First-principles data

formula  symmetry  case  method  remark  result  measured
Sc2SbSe  P4/mmm  -  MS-B86bl  -  DOS within ~0.2 eV of E_F 0.446 states/eV per atom; average v_F 5.612 10⁵ m/s  -
Mg4CuGa  I422  -  PBEsol  -  DOS within ~0.2 eV of E_F 0.384 states/eV per atom  -
Tl2Au4SbBi  Fmmm  -  WC  doubtful  DOS within ~0.2 eV of E_F 0.416 states/eV per atom  -
ordered Sn0.6Si0.4  Imm2  uniaxial [010] strain of +1%  PBEsol  -  DOS within ~0.2 eV of E_F 0.074 states/eV per atom; ΔE vs. the undeformed cell 0.693 meV per atom; uniaxial stress σ (positive in tension) 0.809 GPa  -
lead dioxide  C2/m  uniaxial [010] strain of +2%  r2SCAN  -  DOS within ~0.2 eV of E_F 0.158 states/eV per atom; ΔE vs. the undeformed cell 2.757 meV per atom; uniaxial stress σ (positive in tension) 2.911 GPa  -
titanium nitride  P63/mmc  -  r2SCAN  -  DOS within ~0.2 eV of E_F 0.485 states/eV per atom; average v_F 4.907 10⁵ m/s; polycrystalline shear modulus in the Voigt-Reuss-Hill approximation 105.7 GPa; E_VRH 276.1 GPa; energy difference ΔE vs. the rock salt (B1) structure 111.8 meV per atom; VRH Poisson's ratio 0.306  TiN (Fm-3m): shear modulus 173 GPa (Brillouin scattering), Young's modulus 450 GPa (298 K), Poisson's ratio 0.25
LaHfP2  R-3m  in the SrHfP2 lattice  LDA  -  DOS within ~0.2 eV of E_F 0.374 states/eV per atom; average v_F 6.488 10⁵ m/s  -
CuAl2-type diiron boride  -  -  r2SCAN+rVV10  -  DOS within ~0.2 eV of E_F 0.471 states/eV per atom; spin polarization near the Fermi level -52.21 %; max. atomic spin moment m_s 2.440 Bohr magnetons  ordered moment 1.9 μB (tetragonal CuAl2-type, for Fe)
Ti3Co2Ag3  P-62m  in the Ti3Co2Cu3 lattice  r2SCAN  -  DOS within ~0.2 eV of E_F 0.565 states/eV per atom  -
Lu4S  R-3m  -  optB88-vdW  doubtful: the cell isn't fully relaxed  DOS within ~0.2 eV of E_F 1.135 states/eV per atom  -
YTaN2  P63/mmc  -  AM05  -  DOS within ~0.2 eV of E_F 0.038 states/eV per atom  -
HfPtNiGa  P-6m2  -  HISS  -  DOS within ~0.2 eV of E_F 0.309 states/eV per atom  -
SnPbGe2Te6  P312  (0001) in-plane biaxial strain of -1%  LDA  -  DOS within ~0.2 eV of E_F 0.363 states/eV per atom; ΔE vs. the undeformed cell 1.246 meV per atom; half-trace of the in-plane stress tensor (compression negative) -0.708 GPa  -
iron palladium  I41/amd  (001) in-plane biaxial strain of +1%  LDA  -  DOS within ~0.2 eV of E_F 1.042 states/eV per atom; average v_F 2.882 10⁵ m/s; spin polarization near the Fermi level -71.08 %; max. atomic spin moment m_s 2.727 Bohr magnetons; ΔE vs. the undeformed cell 1.866 meV per atom; half-trace of the in-plane stress tensor (compression negative) 2.249 GPa  unstrained FePd (CuAuI type, P4/mmm): ordered moment 2.85 μB (for Fe)
YScZnIn  F-43m  in the YScAgIn lattice  MGGAC  -  DOS within ~0.2 eV of E_F 0.639 states/eV per atom; average v_F 3.629 10⁵ m/s  -
LuNi  Pm-3m  in the ScNi lattice  PBEsol  -  DOS within ~0.2 eV of E_F 0.564 states/eV per atom; average v_F 6.956 10⁵ m/s; max. atomic spin moment m_s 0.000 Bohr magnetons; unscreened plasma energy averaged over polarisation directions 6.843 eV; direction-averaged ρλ 7.257 10⁻¹⁶ Ω m²  -
Sn2TiSe6  C2/m  -  rVV10  -  DOS within ~0.2 eV of E_F 0.365 states/eV per atom; polycrystalline shear modulus in the Voigt-Reuss-Hill approximation 15.62 GPa; E_VRH 41.01 GPa; VRH Poisson's ratio 0.313  -
HfPbSe3Te  P3m1  +2.4% biaxial strain in the (0001) plane, other dimensions held  r2SCAN+D3(BJ)  -  DOS within ~0.2 eV of E_F 0.164 states/eV per atom; ΔE vs. the undeformed cell 11.07 meV per atom; half-trace of the in-plane stress tensor (compression negative) 2.531 GPa  -
Au2In2BiSb  P-4m2  under biaxial strain of +3% in the (001) plane, other dimensions fixed  HSE06  -  DOS within ~0.2 eV of E_F 0.337 states/eV per atom; ΔE vs. the undeformed cell 21.20 meV per atom; half-trace of the in-plane stress tensor (compression negative) 3.940 GPa  -
In4NAs3  Pmm2  -  r2SCAN+D3(BJ)  -  DOS within ~0.2 eV of E_F 0.030 states/eV per atom  -
Ti2Al  Immm  -  LDA  -  DOS within ~0.2 eV of E_F 0.807 states/eV per atom; average v_F 2.495 10⁵ m/s  -
Lu3InS  Pm-3m  in the Sc3InS lattice  HSE06  -  DOS within ~0.2 eV of E_F 0.312 states/eV per atom  -
La2PtAg  P4/mmm  in the Y2PtAg lattice  PBEsol+SOC  -  DOS within ~0.2 eV of E_F 0.928 states/eV per atom; average v_F 4.140 10⁵ m/s  -
Nb5Ir  Cmmm  on the lattice of V5Ir  PBEsol  -  DOS within ~0.2 eV of E_F 0.586 states/eV per atom  -